## Rb3TaTe4 (space group I-43m)
PET-OMat-S (machine-learned potential) results
remark: without LO-TO splitting
highest-frequency Γ mode without LO–TO splitting: 202 1/cm

## BaMgZn2 (space group R3m)
PET-OMat-S (machine-learned potential) results
remark: without LO-TO splitting
highest-frequency Γ mode without LO–TO splitting: 220 1/cm

## SrCaHf2O6 (space group I-42m)
MACE-MPA-0 (machine-learned potential) results
remark: without LO-TO splitting
highest-frequency Γ mode without LO–TO splitting: 799 1/cm

## Ce2S2Te (space group I4/mmm)
MACE-MPA-0 (machine-learned potential) results
remark: without LO-TO splitting
highest-frequency Γ mode without LO–TO splitting: 269 1/cm

## WS2, isolated sheet, biaxial strain ε∥ = -1%
PET-OMat-S (machine-learned potential) results
remark: without LO-TO splitting
highest-frequency Γ mode without LO–TO splitting: 430 1/cm

## MoReGaC (space group P-3m1)
PBEsol results
remark: without LO-TO splitting
highest-frequency Γ mode without LO–TO splitting: 664 1/cm

## FeIr2Rh (space group I-4m2)
SevenNet-l3i5 (machine-learned potential) results
remark: without LO-TO splitting
highest-frequency Γ mode without LO–TO splitting: 179 1/cm

## Sc2AlN3 (space group Cmc21)
PBEsol results
remark: without LO-TO splitting
highest-frequency Γ mode without LO–TO splitting: 711 1/cm

## KHCl2 (space group P2_1/m)
BEEF-vdW results
remark: without LO-TO splitting
highest-frequency Γ mode without LO–TO splitting: 2461 1/cm

## Y2ScAlN4 (space group Cmmm)
PET-OMAD-S (machine-learned potential) results
remark: without LO-TO splitting
highest-frequency Γ mode without LO–TO splitting: 676 1/cm

## Pb3Sn2S3Te2 (space group R3m)
PET-OMAD-S (machine-learned potential) results
remark: without LO-TO splitting
highest-frequency Γ mode without LO–TO splitting: 216 1/cm

## anatase TiO2 (space group I41/amd), -3% biaxial strain in the (001) plane
PBEsol results
remark: without LO-TO splitting
highest-frequency Γ mode without LO–TO splitting: 692 1/cm
measured: unstrained TiO2 (anatase, I41/amd): highest zone-centre phonon 639 cm⁻¹ (powder, Raman)

## In2Au2Sn3 (space group I4/mmm)
PET-OMat-S (machine-learned potential) results
remark: without LO-TO splitting
highest-frequency Γ mode without LO–TO splitting: 99 1/cm

## RbLi2SbCl6 (space group R-3)
SevenNet-l3i5 (machine-learned potential) results
remark: without LO-TO splitting
highest-frequency Γ mode without LO–TO splitting: 290 1/cm

## NiAuSn4 (space group P4/mmm)
PET-OMat-S (machine-learned potential) results
remark: without LO-TO splitting
highest-frequency Γ mode without LO–TO splitting: 145 1/cm

## NaTi2Cl6 (space group P-31m)
SevenNet-0 (machine-learned potential) results
remark: without LO-TO splitting
highest-frequency Γ mode without LO–TO splitting: 254 1/cm

## Cd4SnSe5 (space group R-3m)
MACE-MPA-0 (machine-learned potential) results
remark: without LO-TO splitting
highest-frequency Γ mode without LO–TO splitting: 157 1/cm

## Pt2PdNi3 (space group P3m1)
EAM (force field) results
remark: without LO-TO splitting
highest-frequency Γ mode without LO–TO splitting: 276 1/cm

## GaSb-I, -1.6% biaxial strain parallel to (001)
r²SCAN results
remark: without LO-TO splitting
highest-frequency Γ mode without LO–TO splitting: 231 1/cm
measured: unstrained GaSb (zinc blende, F-43m): highest zone-centre phonon 225.6 cm⁻¹ (Raman scattering)

## Mg3Y3PtAuAl (space group P-6)
MACE-MPA-0 (machine-learned potential) results
remark: without LO-TO splitting
highest-frequency Γ mode without LO–TO splitting: 252 1/cm

## FePdSe4 (space group P2_1/c)
PET-OMat-S (machine-learned potential) results
remark: without LO-TO splitting
highest-frequency Γ mode without LO–TO splitting: 238 1/cm

## AuSnSb (space group P3m1)
PBEsol results
remark: without LO-TO splitting
highest-frequency Γ mode without LO–TO splitting: 132 1/cm

## CoAgAl6 (space group R-3)
HSE06 results
remark: without LO-TO splitting
highest-frequency Γ mode without LO–TO splitting: 400 1/cm

## Nb5Se2 (space group I4/mmm)
rVV10 results
remark: without LO-TO splitting
highest-frequency Γ mode without LO–TO splitting: 225 1/cm